DFT results

1. ZrGe₃O₈ (space group No. 21): DFT-PBEsol computed bandgap 2.53 eV
2. L12 Ni₃Ge: DFT-r2SCAN Fermi-surface average of v_F 1.664 10⁵ m/s
3. CaPbZr2O6 (space group Pmm2): HSE06@PBE computed bandgap 4.74 eV
4. InBAl₂P₄ (space group No. 6): DFT (LDA) computed bandgap 0.66 eV
5. defect chalcopyrite ZnGa₂S₄ (space group No. 82), (001) biaxial strain, ε = +2%: DFT-r2SCAN directional harmonic mean hole mass ⟨1/m_h*⟩⁻¹ 0.508 mₑ, strain energy 3.210 meV per atom, average of the two in-plane principal stresses (tension taken as positive) 1.295 GPa
6. W₂MoGe₂Si₄ (space group No. 8): DFT-PBEsol density of states N(E) averaged over approximately E_F ± 0.2 eV 0.126 states/eV per atom
7. TaWCN (space group No. 25), in the unit cell of TaNbCN: DFT-r2SCAN density of states N(E) averaged over approximately E_F ± 0.2 eV 0.119 states/eV per atom
8. rocksalt ScS, (111) biaxial strain, ε = +3%: DFT-r2SCAN volume per atom 18.2 Å^3/atom [experiment: unstrained ScS (Fm-3m): volume 17.23 Å³/atom (diffraction)]